Computed values

According to LDA, rock-salt indium mononitride has a calculated smallest direct gap of 1.158 eV. Measurements on InN (P63mc) find a band gap of 0.7 eV (photoluminescence). At the PBE0@PBE level, Al3P2As in P3m1 (-0.75% uniaxial strain along [1-100]) shows a calculated smallest direct gap of 3.235 eV. According to GGA-PBEsol, tetragonal LiH2N (+0.75% shear strain between [001] and [110]) has a calculated smallest direct gap of 3.447 eV. At the B3LYP level, YGaN2 in R-3m, rhombohedral shows a calculated smallest direct gap of 3.539 eV.